Compound & Space group & Case & Method & Remark & Maximum zone-center phonon frequency (no LO-TO splitting) [cm-1] & experimental value \\
\hline
B3Sb2As & Imm2, no. 44 & -1.5% biaxial strain in the (001) plane & PBEsol & without LO-TO splitting & 690 & - \\
Tl3AsS3 & R3m, no. 160 & - & PBEsol & without LO-TO splitting & 343 & highest zone-centre phonon 357 cm⁻¹ (powder, 77 K, infrared absorption) \\
rock-salt sodium bromide & - & +1% uniaxial strain along [001] & PBE & without LO-TO splitting & 129 & NaBr (Fm-3m): highest zone-centre phonon 135 cm⁻¹ (film, far-infrared transmission) \\
TiC3O8 & C2 & - & MACE-MPA-0 (machine-learned potential) & without LO-TO splitting & 1136 & - \\